{"compound": "ZrMnRh2", "space_group": "Fm-3m", "system": "Mn_Rh (q = 0), 32-atom host supercell", "method": "r²SCAN+rVV10", "density of states within about 0.4 eV of the Fermi energy [states/eV per atom]": 0.471, "spin polarization around the Fermi energy [%]": -9.97, "total spin moment per cell [Bohr magnetons]": 41.52, "largest local magnetic moment (spin contribution) [Bohr magnetons]": 4.178}
{"compound": "MoRu3Ni4", "space_group": "Cm", "system": "V_Ru (q = 0) (next to 3 Mo, 3 Ni and 6 Ru), pure-element reservoirs, 24-atom supercell", "method": "PET-OMat-S (machine-learned potential)", "formation energy [eV]": 1.73}
{"compound": "V3Zn3Al", "space_group": "P63/m", "system": "(0001) slab, 6.5-Å-thick slab", "method": "r²SCAN", "surface energy per unit area [J/m2]": 1.82}
{"compound": "Rb2CdPb", "space_group": "Cmcm", "system": "V_Rb (q = 0), pure-element reservoirs, 32-atom supercell", "method": "PET-OMat-S+D3(BJ) (machine-learned potential)", "formation energy [eV]": 0.94}
{"compound": "La6InSn2", "space_group": "P-62m", "system": "(10-10) surface, 22.6 Å film", "method": "r²SCAN", "density of states within about 0.2 eV of the Fermi energy [states/eV per atom]": 1.312}
{"compound": "CaCoNiGe2", "space_group": "I-4m2", "system": "V_Co (q = 0), 25-atom host supercell", "method": "PBEsol+DMFT", "largest long-lived d-shell local moment in the paramagnetic state [Bohr magnetons]": 0.319, "largest instantaneous d-shell magnetic moment [Bohr magnetons]": 1.423}
{"compound": "Bi6O8ICl", "space_group": "I4/mmm", "method": "PBEsol", "computed electronic band gap [eV]": 0.93}
{"compound": "V2Pd5", "space_group": "C2/c", "system": "(001) slab, 10.5-Å-thick slab", "method": "r²SCAN", "total magnetic moment per atom [μB/atom]": 0.56}
{"compound": "Co4PdNi", "space_group": "Amm2", "system": "(010) surface, 5.1 Å film", "method": "HSE06", "remark": "doubtful: it includes the strain energy of another functional's geometry", "surface energy per unit area [J/m2]": 1.34}
{"compound": "BaTiAsPO8", "space_group": "P3", "method": "EV93", "remark": "doubtful", "CBM effective mass [mₑ]": 4.36}
{"compound": "La6BiSe5", "space_group": "C2/m", "system": "(010) slab, 6.5-Å-thick slab", "method": "LDA", "work function [eV]": 2.74}
{"compound": "Na6OTe2", "space_group": "P-3m1", "system": "(10-10) slab, 5.9-Å-thick slab", "method": "HSE06", "surface energy per unit area [J/m2]": 0.41}
{"compound": "4H-carborundum", "system": "(10-10) slab, H-terminated 8.0 Å slab", "method": "LDA", "ionization energy [eV]": 4.98}
{"compound": "AgCuSn", "space_group": "F-43m", "system": "(110) slab, 4.3-Å-thick slab", "method": "PET-MAD-S 1.6 (machine-learned potential)", "surface energy per unit area [J/m2]": 0.89}
{"compound": "Ti2PtCuAl2", "space_group": "P-6m2", "method": "EAM (force field)", "mean atomic volume [Å³/atom]": 16.0}
{"compound": "Rh5Co7", "space_group": "P3m1", "method": "HISS", "largest local magnetic moment (spin contribution) [Bohr magnetons]": 2.290}
{"compound": "Cd2ZnS2Te", "space_group": "Cm", "system": "(010) slab, 4.1-Å-thick slab", "method": "BEEF-vdW", "ionization energy [eV]": 6.03}
{"compound": "ScOBr (scandium oxide bromide)", "system": "freestanding sheet", "method": "r²SCAN", "EA [eV]": 3.86}
{"compound": "SrMg2Au", "space_group": "Cmcm", "system": "(110) slab, 8.2-Å-thick slab", "method": "BEEF-vdW", "remark": "doubtful: it includes the strain energy of another functional's geometry", "surface energy per unit area [J/m2]": 0.77}
{"compound": "CoB2O4", "space_group": "C2/c", "method": "PBEsol", "remark": "not the ground state", "E_form [eV atom⁻¹]": -1.96}
{"compound": "LaFAt2", "space_group": "R3m", "system": "sheet, 4 layers", "method": "HSE06+D3", "remark": "doubtful: the result may have an error that comes from the set-up or the analysis", "EA [eV]": 3.21}
{"compound": "YBO2Se", "space_group": "Cmc21", "system": "(100) slab, 11.2-Å-thick slab", "method": "revTPSS", "remark": "doubtful: it includes the strain energy of another functional's geometry", "surface energy per unit area [J/m2]": 0.41}
{"compound": "CoAl (cobalt monoaluminide)", "space_group": "P213", "method": "PET-OMat-S (machine-learned potential)", "longitudinal sound velocity vl (polycrystalline) [km s⁻¹]": 6.541, "transverse acoustic velocity vT in polycrystalline form [km s⁻¹]": 3.452, "Debye temperature (elastic) [K]": 500.1, "observed": "CoAl (Pm-3m): Debye temperature 630 K (calorimetric, adiabatic low-temperature calorimetry)"}
{"compound": "Ti5NiSb3", "space_group": "P63/mcm", "system": "Hf_Ti (8-fold site), 1-in-20 replacement", "method": "PBEsol", "density of states within about 0.4 eV of the Fermi energy [states/eV per atom]": 0.791}
{"compound": "Ga5PAs3Sb", "space_group": "Cm", "method": "SG4", "computed electronic band gap [eV]": 0.28}
{"compound": "Cd5S2Te3", "space_group": "Imm2", "system": "(100) slab, 8.8-Å-thick slab", "method": "r²SCAN", "surface energy per unit area [J/m2]": 0.29}
{"compound": "chalcopyrite zinc tin antimonide", "system": "Cd_Zn, 1-in-8 replacement", "method": "r²SCAN", "ΔE_sub [eV]": 0.17}
{"compound": "Hg3Zn2Se2Te3", "space_group": "Cm", "system": "(010) slab, 4.3-Å-thick slab", "method": "HSE06", "ionization energy [eV]": 5.80}
{"compound": "Zn4SSe3", "space_group": "P3m1", "system": "(11-20) slab, 5.9-Å-thick slab", "method": "HSE06", "ionization energy [eV]": 6.61}
{"compound": "IrRh2", "space_group": "I41/amd", "system": "(001) slab, 11.4-Å-thick slab", "method": "r²SCAN", "average nearest-neighbor distance [angstrom]": 2.649, "slab thickness d between the centres of the outermost atoms [angstrom]": 9.413, "separation of the closest pair of atoms [angstrom]": 2.619}
{"compound": "Ta5AlSi2", "space_group": "I4/mcm", "method": "r²SCAN+rVV10", "density of states within about 0.4 eV of the Fermi energy [states/eV per atom]": 0.245}
{"compound": "In3AlN3P", "space_group": "P3m1", "system": "O_N (next to 1 Al), 1-in-12 replacement", "method": "LDA", "remark": "doubtful: it includes the strain energy of another functional's geometry", "ΔE_sub [eV]": -1.83}